Computed values

Q: What does PET-OMat-S (machine-learned potential) give for PtZrSi<sub>2</sub> (space group Pmn2<sub>1</sub>, no. 31) (+1.2% biaxial strain in the (010) plane)?
A: The total energy per atom referenced to zero strain is 3.504 meV/atom and the half-trace of the in-plane stress tensor (compression negative) is 2.857 GPa.

Task: estimate the PBE+D3(BJ) result for NbBr<sub>5</sub> (space group I4/m, no. 87).
Answer: volume per atom 31 Å³ per atom
Experiment gives NbBr5 (P-1) a volume of 30.28 Å³/atom (215 K, diffraction).

Task: estimate the PBEsol result for SnSiC<sub>2</sub> (space group P3m1, no. 156).
Answer: bulk modulus B<sub>0</sub> 169 GPa

Task: estimate the HSE06@PBE result for AgNaF<sub>2</sub> (space group P3m1, no. 156).
Answer: calculated minimum direct band gap 2.740 eV